DFT results

r2SCAN+rVV10 run on hexagonal LaNb3S6 (#182), temperature: 300 finished: phonon thermal conductivity along the c axis at room temperature from r2SCAN Boltzmann transport calculations = 4.18 W/m·K
rev-vdW-DF2 run on ScCdBi (P4/nmm) finished: formation enthalpy = -0.38 eV per atom
r2SCAN meta-GGA run on NiAs-type iron mononitride finished: V/N = 8.7 Å3/atom [lab value: volume 7.29 Å³/atom (diffraction)]
Boltzmann equation in r2SCAN, with Cs's mass set to 60 run on orthorhombic CsIrTaO6 (#74), temperature: 300, mass of: Cs, mass: 60.0 (remark: without scattering by spins) finished: Tr(κ_ph)/3 at room temperature from the phonon Boltzmann equation at the r2SCAN level, with one atomic species assigned a different mass = 4.25 W/m·K, largest principal value of the r2SCAN BTE lattice thermal conductivity tensor at room temperature with the mass of one element artificially altered = 4.54 W/m·K, smallest principal component of the lattice thermal conductivity tensor at room temperature from the Boltzmann transport equation with r²SCAN and a modified mass for one element = 3.80 W/m·K, lattice thermal conductivity anisotropy κ_max/κ_min at room temperature with one element's mass changed (BTE, r2SCAN) = 1.20, isotopically pure average lattice thermal conductivity at room temperature (r2SCAN, BTE, one element's mass changed) = 4.25 W/m·K, κ_ph,a (300 K, r2SCAN BTE, modified mass for one atomic species) = 3.80 W/m·K
r2SCAN+rVV10 run on tetragonal Rb2MgSnTe4 (#121) finished: formation enthalpy = -0.93 eV per atom
r2SCAN+rVV10 run on Al2O (Fmmm), (131) surface finished: work function φ = 4.05 eV
r2SCAN+rVV10 run on trigonal Sn3SbAs2 (#164), (01-11) surface plane finished: work function φ = 4.61 eV
isotropic Eliashberg theory in r2SCAN run on cubic Zr6PtPb (#200) finished: isotropic Eliashberg T_c = 5.3 K
r2SCAN meta-GGA run on hexagonal ThAu2Sn (#194) finished: V/N = 23.4 Å3/atom
r2SCAN+U run on rhombohedral V3MoO6 (#146) finished: highest magnetic moment on any atom = 1.61 μ_B, saturation magnetization = 0.00 T, lowest energy among non-FM spin configurations, referenced to FM = -64 meV per magnetic atom
r2SCAN meta-GGA run on TiNb4O5 (P4/mmm), spin-orbit: if heavy finished: r2SCAN logarithmically averaged phonon energy ħω_log, with the spin-orbit coupling correction if any = 26.5 meV, intrinsic London penetration depth from r²SCAN, with any correction for spin-orbit coupling = 61 nm, coherence length ξ of the defect-free superconductor from r2SCAN, with any correction for spin-orbit interaction = 598 nm, relative width of the superconducting gap distribution on the Fermi surface in r2SCAN, with any spin-orbit coupling correction = 104 %, product λ⟨ω²⟩ of EPC constant and mean square phonon frequency in r2SCAN, with any SOC correction = 415 meV²
HSE06 hybrid DFT run on tetragonal RbMnP (#129) finished: computed band-gap energy = 1.94 eV
r2SCAN+U run on tetragonal copper aluminum oxide (#119) finished: density = 4.07 g/cc, energy relative to competing phases = 157 meV per atom [lab value: CuAlO2 (delafossite, R-3m): density 5.06 g/cm³]
r2SCAN meta-GGA run on In3Se2 (R-3m) finished: r2SCAN resistivity of a square wire of width 8 nm at room temperature, including any spin-orbit correction = 71.4 uOhm cm, Drude relaxation time at room temperature = 8.8 fs, phonon-limited resistivity at 77 K from the Ziman formula (r2SCAN, including any spin-orbit correction) = 8.97 uOhm cm, ħω_p (r²SCAN) = 3.62 eV, phonon-limited TCR at room temperature (r2SCAN, including any SOC correction) = 0.343 % per K, resistivity along the most resistive direction divided by that along the least resistive (r²SCAN, any spin-orbit correction included) = 1.08
r2SCAN+rVV10 run on tetragonal LiAgCuAlSe4 (#82) finished: net magnetic moment μ = 0.00 Bohr magnetons per atom
Boltzmann equation in PET-MAD, on a structure that the potential relaxed and DFT didn't run on tetragonal Pb3Cu2O4 (#134), temperature: 300 finished: relative weight of the Wigner coherence term in κ_lat at room temperature (BTE with an ML interatomic potential) = 20.55 %, fractional four-phonon scattering rate Γ_4/Γ_tot of heat-carrying phonons at room temperature from the Boltzmann transport equation (BTE) using an ML interatomic potential = 6.8 %, κ-weighted median phonon MFP (MLIP, BTE, 300 K) = 19.4 nm, κ_ph(300 K) along a from Boltzmann transport with a machine-learned force field = 1.25 W/m·K, κ_L along b at room temperature (BTE, MLIP) = 1.25 W/m·K, lattice thermal conductivity along the c axis at room temperature (BTE, MLIP) = 1.24 W/m·K
r2SCAN meta-GGA run on trigonal Na2Sr2N (#164) finished: V/N = 33.6 Å3/atom
vdW-DF3-opt2 run on tetragonal CaY2Te8Se2 (#115) finished: density = 6.01 g/cc, energy relative to competing phases = 83 meV per atom, DOS at the Fermi level = 0.26 per eV per atom
r2SCAN+U run on Cu2NiTiO4 (C2/m) (remark: without LO-TO splitting) finished: highest Γ-point phonon frequency = 714 cm-1
r2SCAN meta-GGA run on monoclinic BiRe2O6 (#15) finished: net magnetic moment μ = 0.00 Bohr magnetons per atom
r2SCAN+U run on Nb2VO3 (P4/mmm), no spin finished: formation enthalpy = -2.08 eV per atom
HSE06 hybrid DFT run on alpha-tetraarsenic tetrasulfide finished: computed smallest direct gap = 2.48 eV
r2SCAN+rVV10 run on orthorhombic Sn2TeSe (#26) finished: energy barrier for interlayer sliding = 7.00 meV/Å², interlayer sliding barrier (at the harder gap if there are two) = 7.00 meV/Å²
r2SCAN meta-GGA run on cubic Ru2BeSi (#225) finished: bulk modulus K = 269 GPa
r2SCAN+rVV10 run on monoclinic B2O3NH3 (#4), (011) surface plane finished: surface energy γ = 0.16 J m-2
r2SCAN+rVV10 run on cubic hafnium molybdate (#198) finished: V/N = 17.3 Å3/atom
r2SCAN meta-GGA run on monoclinic Co3Si2P4 (#14) finished: V/N = 12.9 Å3/atom
r2SCAN, at 0 K, by one route run on Sb2O3 (P212121) finished: P_sp = 0 μC cm⁻²
r2SCAN meta-GGA run on monoclinic K5OCl (#15) finished: r2SCAN resistivity of a square wire of width 8 nm at room temperature, including any spin-orbit correction = 76.3 uOhm cm, electron transport relaxation time τ_tr at room temperature (Drude model, r2SCAN, incl. any SOC correction) = 30.9 fs, phonon-limited resistivity at 77 K from the Ziman formula (r2SCAN, including any spin-orbit correction) = 7.03 uOhm cm, bare plasma frequency from the r2SCAN functional, after any correction for spin-orbit effects = 2.10 eV, phonon-limited TCR at room temperature (r2SCAN, including any SOC correction) = 0.350 % per K, resistivity along the most resistive direction divided by that along the least resistive (r²SCAN, any spin-orbit correction included) = 5.36
time-dependent r2SCAN run on tetragonal LiAl5S8 (#119) finished: energy loss at the strongest EEL peak by time-dependent density functional theory = 18.3 eV
r2SCAN meta-GGA run on Mn3Al4Ge2 (C2) finished: G = 40 GPa, modulus of elasticity in tension = 104 GPa
isotropic Eliashberg theory in PBEsol run on rhombohedral Sc2VMoC4 (#166) finished: isotropic Eliashberg T_c = 1.0 K